Computed values

| Compound | Space group | System | measured | Functional | Theoretical bandgap [eV] |
|---|---|---|---|---|---|
| cubic barium zirconate | - | - | band gap 4.8 eV (cubic perovskite, powder, UV-visible spectroscopy) | GW (G₀W₀@PBE) | 4.68 |
| Cu2FeGeS4 | Fmm2, orthorhombic | +4.5% shear strain between [010] and [001] | - | DFT-PBE | 0.16 |
| Zr3TiSe8 | Amm2, orthorhombic | - | - | DFT-PBE | 0.52 |
| hafnium pentatelluride (HfTe5) | - | 2D form, +3% biaxial strain in its plane | - | DFT (r2SCAN) | 0.00 |
| Sr2RuSnO6 | I4/m | - | - | optB88-vdW | 0.00 |
| InScAl2N4 | R-3m, rhombohedral | on the lattice of YScAl2N4 | - | DFT-PBEsol | 1.45 |
| Ga5Al3S8 | P3m1 | on the lattice of Ga5Al3Se8 | - | PBE+D3(BJ) | 1.07 |
| Sc2InGaS6 | R3, rhombohedral | - | - | HSEsol | 2.45 |
| Ti2IrPtSi4 | Pm, monoclinic | +3% biaxial strain in the (100) plane | - | DFT-PBE | 0.00 |
| CaPbSn2O6 | Pmm2, orthorhombic | on the lattice of CaPbZr2O6 | - | hybrid DFT (HSE06) | 2.25 |
| 2H-aluminum nitride | - | +1.5% shear strain between [0001] and [1-100] | unstrained AlN (wurtzite, P63mc): band gap 6.2 eV (300 K, direct) | GW (G₀W₀@PBE) | 5.78 |
| α-aluminum fluoride | - | - | band gap 11.0 eV (approximate value) | DFT-PBE | 7.55 |